Task: estimate the r2SCAN+rVV10 result for Au$_{2}$In$_{2}$SnSb [#160].
Answer: volume 24.4 Å³/atom

Task: estimate the r²SCAN result for Ag$_{4}$SrCS [#187].
Answer: density 6.327 g/cm³, mean distance to the nearest neighbour 2.368 Å, lattice constant a 4.779 Å, lattice constant c 7.474 Å and mean distance from the Ag site to its first shell of neighbours 2.925 Å

Q: What does r²SCAN give for Ag$_{5}$Au$_{3}$ [#38]?
A: The density of states within about 0.2 eV of the Fermi level is 0.279 states/eV per atom.

Task: estimate the HSE06 result for LaYSiN$_{2}$O$_{2}$ [#156].
Answer: calculated smallest direct gap 2.304 eV and hole mass (harmonic mean over directions) 1.643 m_e

Q: What does PBEsol give for CoCuAl [#74]?
A: The volume is 12.2 Å³/atom.

Task: estimate the r²SCAN result for LaPtSnSi [#63] (using the LaPtGeSi cell parameters).
Answer: mean distance to the nearest neighbour 2.625 Å and mean distance from the Sn site to its 3 nearest neighbours 2.614 Å

Q: What does HISS give for SrNi$_{2}$Ga$_{2}$ [#129]?
A: The volume is 17.6 Å³/atom.

Task: estimate the LDA result for C2F6Hg2O6S2 [P-1] (at 1.5 GPa) (remark: doubtful).
Answer: mean electron mass 3.99 m_e

Task: estimate the M11 result for carbon dioxide-III [#64].
Answer: calculated band gap 13.65 eV

Task: estimate the PET-OMat-S (machine-learned potential) result for Ba$_{5}$Ga [#123].
Answer: shear modulus (Hill average) 7.55 GPa, Young's modulus (Hill average) 18.36 GPa, elastic constant C11 26.45 GPa, elastic constant C12 2.66 GPa, elastic constant C13 5.59 GPa and elastic constant C33 17.44 GPa

Task: estimate the TM result for Cu$_{2}$V$_{2}$Se$_{3}$S$_{3}$ [#6].
Answer: density of states within about 0.2 eV of the Fermi level 0.573 states/eV per atom

Task: estimate the rVV10 result for Ir$_{2}$ZnAl [#225] (remark: doubtful).
Answer: density of states within about 0.4 eV of the Fermi level 0.267 states/eV per atom

Task: estimate the HSE06 result for UPd2Si2 [I4/mmm].
Answer: density of states within about 0.4 eV of the Fermi level 0.580 states/eV per atom and largest spin moment on one atom 2.516 μB
In the lab, it shows an ordered moment of 2.3 μB (for U).

Q: What does LDA give for carbon diselenide [#60]?
A: The hole mass (harmonic mean over directions) is 0.548 m_e.

Task: estimate the PET-MAD-S 1.6 (machine-learned potential) result for Ca$_{2}$NbN$_{3}$ [#15] (remark: without LO-TO splitting).
Answer: top optical phonon 888 cm-1

Task: estimate the PBEsol result for KScS2 [C2].
Answer: energy of formation -1.55 eV/atom

Q: What does LDA give for Cd$_{2}$Zn$_{4}$SeTe$_{5}$ [#156]?
A: The calculated band gap is 0.24 eV.

Q: What does r²SCAN give for Fe3Pd3Mn2 [Pmmm] (-0.8% biaxial strain in the (001) plane) (remark: not the ground state)?
A: The volume is 14.0 Å³/atom.

Q: What does r²SCAN give for LaScP2 [R-3m]?
A: The volume is 23.1 Å³/atom.

Q: What does LDA give for InO [Immm]?
A: The volume is 17.4 Å³/atom.

Task: estimate the SevenNet-0 (machine-learned potential) result for TaMoCo$_{6}$ [#107].
Answer: energy of formation -0.14 eV/atom

Task: estimate the SCC-DFTB+LJ (tight binding) result for C$_{16}$H$_{8}$N$_{2}$ [#2].
Answer: calculated smallest direct gap 2.094 eV

Q: What does r2SCAN+D3(BJ) give for H$_{8}$TiP$_{2}$F$_{6}$ [#164]?
A: The energy of formation is -1.52 eV/atom.

Task: estimate the TM result for CrFeIr$_{2}$ [#47] (biaxially strained by +2% in the (001) plane) (remark: doubtful).
Answer: net moment 0.48 μB/atom